First-principles data

| compound | space group | system | functional | V/N [Å³/atom] | measured |
|---|---|---|---|---|---|
| AlB2-type TiB$_2$ | - | - | RPBE | 9 | volume 8.59 Å³/atom (diffraction) |
| ZnO | F-43m | +0.75% biaxial strain in the (001) plane | SCAN | 12 | unstrained ZnO (P63mc): volume 11.80 Å³/atom (diffraction) |
| zinc-blende BP | F$\bar{4}$3m | uniaxial strain ∥ [111]: +1% | DFT (LDA) | 11 | unstrained BP (F-43m): volume 11.77 Å³/atom (diffraction) |
| orthorhombic TaW$_2$MoC$_4$ | Pmm2 | - | DFT (r2SCAN) | 11 | - |
| trigonal ordered Ga$_{0.5}$Al$_{0.5}$P | P3m1 | +1% (0001) biaxial strain | rev-vdW-DF2 | 21 | - |
| wurtzite InN | P63mc | -1.5% biaxial strain in the (0001) plane | DFT (PBEsol) | 15 | unstrained InN (P63mc): volume 15.39 Å³/atom (diffraction) |
| cubic BSb | F$\bar{4}$3m | - | r²SCAN+D3(BJ) | 18 | - |
| antiperovskite La$_3$AlN | - | - | DFT (PBEsol) | 25 | - |